First-principles data

## orthorhombic intermetallic GaAl<sub>3</sub> in Cmmm
PBEsol results
a: 5.672 Å
b: 8.118 Å
unit-cell parameter c: 2.846 Å
theoretical density: 3.818 g/cm^3
mean NN distance: 2.836 Å
average distance d<sub>avg</sub> from Ga to the 12 nearest atoms: 2.851 Å

## T2-V<sub>5</sub>B<sub>2</sub>Si, carbon-for-boron substitution, 25% C-doped
r2SCAN results
a: 5.727 Å
unit-cell parameter c: 10.67 Å
mean separation between the doped site and its nearest neighbour (NN): 1.883 Å
volume change per atom: -1.460 %

## cubic intermetallic Sr<sub>4</sub>Bi<sub>3</sub> in I-43d, neutral bismuth self-interstitial, supercell of 28 atoms, under strontium-rich conditions
BLYP results
E<sub>form</sub>: 3.31 eV

## CaCdCl4 in C2/m
PBE+D3 results
bulk elastic modulus: 21 GPa

## cubic rubidium sodium magnesium fluoride (Rb<sub>3</sub>NaMg<sub>4</sub>F<sub>12</sub>) in Im-3m, neutral copper in an interstitial position, periodic cell with 40 atoms
PBE+U+D3 results
total magnetization of the cell: 1 μB
maximum atom-resolved spin moment: 0.421 μB

## SrPbZrNbO6 in P2/m
MACE-MPA-0 (machine-learned potential) results
V/N: 14.1 Å³/atom

## orthorhombic SnGeSeTe in Pmc2<sub>1</sub>, atomically thin sheet, 1-layer
HSE06@PBE results
calculated min. direct gap: 1.311 eV

## orthorhombic molybdenum platinum silicide (MoPt<sub>2</sub>Si<sub>3</sub>) in Pmc2<sub>1</sub>
vdW-DF-cx results
electronic DOS in a window of about ±0.4 eV centered on the Fermi energy: 0.216 states/eV per atom

## titanium germanide (TiGe<sub>2</sub>), (010) slab, thickness ~11 Å, Si replacing the outermost Ge atoms
PBEsol results
work function Φ: 4.65 eV

## orthorhombic intermetallic Fe<sub>3</sub>CoPdNi(010) slab in Amm2, 3.6 Å thick film
AM05 results
work function Φ: 4.29 eV

## TiPdSi2 in P21/m
PBEsol results
remark: without LO-TO splitting
ω<sub>max</sub>(Γ): 450 cm-1

## B20 NiSi(001) slab, 8.9 Å thick film
PET-MAD-S 1.6 (machine-learned potential) results
E<sub>surf</sub>: 0.95 J/m2

## In2PSb in P3m1
PBE results
lowest q = 0 optical phonon frequency ν<sub>opt</sub> (minus sign if imaginary): 36.93 cm-1

## rhombohedral Bi<sub>2</sub>Se<sub>3</sub>, atomically thin sheet, 3 layers thick
LDA results
IP: 5.54 eV

## rhombohedral WSSe in R3m, atomically thin sheet, 2 layers thick
PBE results
remark: doubtful
IP: 5.64 eV

## scacchite (MnCl2) in R-3m, sheet, 2 layers
PBEsol results
remark: not the ground state
maximum atom-resolved spin moment: 4.375 μB

## orthorhombic SiS<sub>2</sub>, neutral silicon vacancy, supercell of 36 atoms, under sulfur-rich conditions
r²SCAN+D3(BJ) results
E<sub>form</sub>: 2.50 eV

## trigonal Ga<sub>2</sub>PAs(11-20) slab in P3m1, 7.9 Å thick film
PBE results
IP: 5.35 eV

## cubic Ba<sub>2</sub>ZnTeO<sub>6</sub> in Fm-3m
MACE-MPA-0 (machine-learned potential) results
ΔE<sub>f</sub>: -2.12 eV atom⁻¹

## TaSiC2 in P3m1, P substituting for C (next to 3 Si and 1 Ta), 5.56% P
PBEsol results
a: 3.215 Å
unit-cell parameter c: 5.566 Å
⟨d<sub>NN</sub>⟩ (dopant site, 4-fold coordination): 2.301 Å
volume change per atom: 2.165 %

## monoclinic Mg<sub>2</sub>CdC<sub>3</sub>N<sub>6</sub> in C2/m
LDA results
remark: doubtful: it includes the strain energy of another functional's geometry
ΔE<sub>f</sub>: -0.55 eV atom⁻¹

## rhombohedral indium gallium aluminum oxide (In<sub>2</sub>GaAlO<sub>6</sub>) in R3, neutral gallium antisite on the aluminum site, periodic cell with 40 atoms
HSE06@PBE results
calculated max. energy gap near E<sub>F</sub>: 3.431 eV
calculated HOMO-LUMO energy gap ΔE<sub>HL</sub>: 3.431 eV

## RuNiAgAl2 in I4mm, (110) surface, 6.3 Å film
PBE results
remark: doubtful: it includes the strain energy of another functional's geometry
E<sub>surf</sub>: 1.65 J/m2

## orthorhombic molybdenum oxide (MoO<sub>3</sub>) in Cmcm
PBEsol results
V/N: 14.1 Å³/atom
lab value: MoO3 (Pnma): volume = 12.68 Å³/atom (293 K, diffraction)

## WC-type MoP
PBE results
remark: doubtful: it includes the strain energy of another functional's geometry
ΔE<sub>f</sub>: -0.68 eV atom⁻¹

## monoclinic indium gallium sulfide (InGaS<sub>3</sub>) in Cc
PBEsol results
remark: doubtful
harmonic average of the effective mass of holes over crystal directions: 0.642 m_0

## monoclinic nickel palladium platinum germanide (NiPdPt<sub>4</sub>Ge<sub>3</sub>) in Pm
SevenNet-l3i5 (machine-learned potential) results
ΔE<sub>f</sub>: -0.40 eV atom⁻¹

## orthorhombic iron aluminum fluoride (FeAlF<sub>5</sub>) in Immm
r2SCAN results
magnetic moment per atom: 0.57 μB per atom

## monoclinic barium lanthanum tantalum oxide (Ba<sub>2</sub>LaTaO<sub>6</sub>) in C2/m, (010)-oriented surface, 12.1 Å thick film
PBEsol results
IP: 4.99 eV

## hexagonal Ge<sub>3</sub>Sn<sub>3</sub>N<sub>8</sub> in P-6
PBE results
electron effective mass m*: 0.15 m_0

## Cd<sub>2</sub>I<sub>2</sub>BrCl, atomically thin sheet
PET-OMat-S (machine-learned potential) results
remark: doubtful: the cell and its end members may not have kept one structure
ΔE<sub>mix</sub> vs. isostructural 2D Cd<sub>2</sub>I<sub>3</sub>Cl and 2D Cd<sub>2</sub>Br<sub>3</sub>Cl: 0.736 meV per atom

## Ca2N in R-3m
PET-OMat-S (machine-learned potential) results
ΔE<sub>f</sub>: -0.80 eV atom⁻¹